Ag, under uniaxial strain of +2% in the [110] direction, other dimensions fixed
functional: MEAM (force field)
energy relative to the unstrained structure: 3.202 meV/atom
σ_uniaxial (tensile > 0): 2.909 GPa

HgF in I4/mmm, at 4 GPa
functional: HSE06+D3
remark: doubtful: two programs disagree under rVV10
theoretical E_g: 1.75 eV

Sr₃Sc₂Au₂O₅Se₂ in I4/mmm
functional: vdW-DF-C09
remark: doubtful: it includes the strain energy of another functional's geometry
formation energy per atom: -2.59 eV/atom

Cs₂CaMgAs₂ in P4̄m2
functional: HISS
remark: without LO-TO splitting
ω_max(Γ): 247 cm⁻¹

Al₆GaN₃As₄ in R3m
functional: rVV10
density of states within about 0.4 eV of the Fermi energy: 0.082 states/eV per atom

Ta₂Si in I4/mcm, biaxial ε_∥ = -1.5%, (001) plane
functional: DFT-HSE06
density of states within about 0.2 eV of the Fermi energy: 0.386 states/eV per atom
⟨σ_∥⟩ (tension positive): -5.634 GPa

Ge₇Si in Cm
functional: DFT-HSE06
theoretical lowest direct bandgap: 0.896 eV

Nb₂TiSnS₈ in P1̄
functional: r2SCAN+rVV10
remark: doubtful: it includes the strain energy of another functional's geometry
formation energy per atom: -1.08 eV/atom

CuAgSn2N2O2 in Pm
functional: MACE-MPA-0 (machine-learned potential)
lowest Γ-point phonon frequency excluding acoustic modes (imaginary reported as negative): 45.82 cm⁻¹

rhombohedral BaBiO₃, -1.6% axial strain in the [0001] direction
functional: DFT-r2SCAN
average transverse strain: 0.447 %

Fr₂CuAgO₄ in Amm2, +1% axial strain in the [100] direction
functional: DFT-HSE06
lowest Γ-point phonon frequency excluding acoustic modes (imaginary reported as negative): 38.47 cm⁻¹

LaZr₅Al₄ in P4/mmm
functional: PET-OMat-S (machine-learned potential)
C44: 50.02 GPa
VRH Poisson's ratio: 0.297
isotropic aggregate V_P: 4.878 km s⁻¹
polycrystalline transverse sound velocity: 2.622 km s⁻¹
elastic Debye temperature θ_D: 315.4 K

BaZn₃Al₄ in P4/mmm
functional: PET-MAD-S 1.6 (machine-learned potential)
lowest Γ-point phonon frequency excluding acoustic modes (imaginary reported as negative): 80.03 cm⁻¹

ZrTaAlC in P6̄m2
functional: DFT-PBEsol
density of states within about 0.2 eV of the Fermi energy: 0.374 states/eV per atom
G_VRH: 109.6 GPa
Young's modulus E in the Hill approximation: 270.0 GPa
C11: 313.2 GPa
C12: 95.87 GPa
C13: 105.2 GPa

Ba₃SrTa₂O₉ in P3̄m1, biaxial ε_∥ = -2%, (0001) plane
functional: PET-OMat-S (machine-learned potential)
V/N: 15.8 A^3/atom
measured: unstrained Ba3SrTa2O9 (P63/mmc): volume 16.34 Å³/atom (diffraction)

NbIr in P4/mmm, biaxial ε_∥ = +0.8%, (110) plane
functional: DFT-r2SCAN
strain component in the direction normal to (110): -1.052 %

CuAgAl₂S₂Se₂ in P1
functional: DFT-PBEsol
bulk modulus: 74 GPa

Ta₅Co in Cmmm
functional: EAM (force field)
lowest Γ-point phonon frequency excluding acoustic modes (imaginary reported as negative): 55.13 cm⁻¹

TiNiCuAl in F4̄3m, biaxial ε_∥ = +1%, (001) plane
functional: MACE-MPA-0 (machine-learned potential)
lowest Γ-point phonon frequency excluding acoustic modes (imaginary reported as negative): 114.9 cm⁻¹

BaSrCaF₆ in Imm2
functional: SevenNet-0 (machine-learned potential)
V/N: 17.1 A^3/atom

MgZn₄O₅ in C2/m
functional: DFT-HSE06
theoretical E_g: 3.20 eV
measured: Mg0.2Zn0.8O (wurtzite, P63mc): band gap 3.58 eV (film, 300 K, UV-Vis transmittance and reflectance)

Hf2Zr2C in P-3m1
functional: DFT (LDA)
V/N: 18.0 A^3/atom

BiAsSe₃ in R3m, under 3 GPa pressure
functional: optB88-vdW
V/N: 24.9 A^3/atom

TiTa₄ in R3̄m
functional: DFT-r2SCAN
V/N: 17.8 A^3/atom